Crystal  Symmetry  Case  Theory  Atomic volume [Å^3/atom]  experimental value
trigonal Pb2CGe  #156  -  SevenNet-l3i5 (machine-learned potential)  26.1  -
monoclinic InGaAl2Sb4  #8  -  PBEsol  30.2  -
orthorhombic HfNbTi2Si4  #47  +2% biaxial strain in the (001) plane  PBEsol  15.5  -
monoclinic CaBaHfZrO6  #6  +3% uniaxial strain along [100]  SevenNet-0+D3(BJ) (machine-learned potential)  14.5  -
trigonal Au3Cu5Sb8  #164  +1% biaxial strain in the (0001) plane  r2SCAN  21.1  -
trigonal ordered Ga0.625Al0.375Se  #156  -  PET-MAD-S 1.6+D3(BJ) (machine-learned potential)  24.5  -
trigonal Rb2PtC2  #164  -  AM05  26.4  volume 26.08 Å³/atom (diffraction)
cubic LiSc2Pt  #225  -  SCAN  17.7  -
cubic BaTiO3  #221  started as Pmmm  PBEsol  12.5  volume 12.86 Å³/atom (diffraction)
InGa3Te4  P3m1  +2% biaxial strain in the (0001) plane  PBE+D3(BJ)  31.7  -
BiLiOS  P4/nmm  -  vdW-DF-cx  16.7  -
orthorhombic Nb2CN  #44  -  PBE  11.2  -